In3GaP3As (space group Amm2, No. 38), +3% (001) biaxial strain
functional: SevenNet-0 (machine-learned potential)
mean atomic volume: 26.4 Å3/atom

NaGeP (space group P6_3mc, No. 186)
functional: WC
calculated electronic band gap: 0.45 eV

W4Se3S3Te2 (space group P1, No. 1)
functional: SevenNet-0+D3(BJ) (machine-learned potential)
heat of formation: -0.65 eV atom⁻¹

CsGaTe2 (space group C2)
functional: PET-OMAD-S (machine-learned potential)
mean atomic volume: 44.9 Å3/atom
expt.: CsGaTe2 (C2/c): volume = 38.40 Å³/atom (diffraction)

MgSbO2F (space group P2_1/m, No. 11)
functional: r2SCAN+rVV10
calculated direct gap Eg,dir: 4.202 eV

Ba2SrO3 (space group P-3m1, No. 164)
functional: HSE
calculated electronic band gap: 3.77 eV

Sc2CrMn2Fe (space group C2/m, No. 12)
functional: r²SCAN
remark: doubtful
mass per unit volume: 5.259 g/cm³
average distance from each atom to its closest neighbor: 2.680 angstrom
a: 8.668 angstrom
b-axis lattice constant: 5.315 angstrom
length of lattice vector c: 5.056 angstrom
conventional unit cell angle β: 123.5 deg

TiNbAu (space group P4/nmm, No. 129)
functional: r2SCAN+rVV10
mean atomic volume: 17.0 Å3/atom

MnZn12 (space group Im-3, No. 204)
functional: HSE
D(E) averaged from about 0.4 eV below to about 0.4 eV above EF: 0.302 states/eV per atom
DOS spin polarization near EF: -4.69 %
highest spin moment of any atom: 4.179 μ_B

In4GaAsSb4 (space group R3m, No. 160)
functional: GGA-PBEsol
remark: without LO-TO splitting
highest-frequency Γ mode without LO–TO splitting: 205 cm-1

ZrPtS3Te (space group P3m1, No. 156)
functional: optB88-vdW
heat of formation: -1.04 eV atom⁻¹

Ti3Zn2In (space group Cmmm, No. 65)
functional: MACE-MPA-0 (machine-learned potential)
mean atomic volume: 16.7 Å3/atom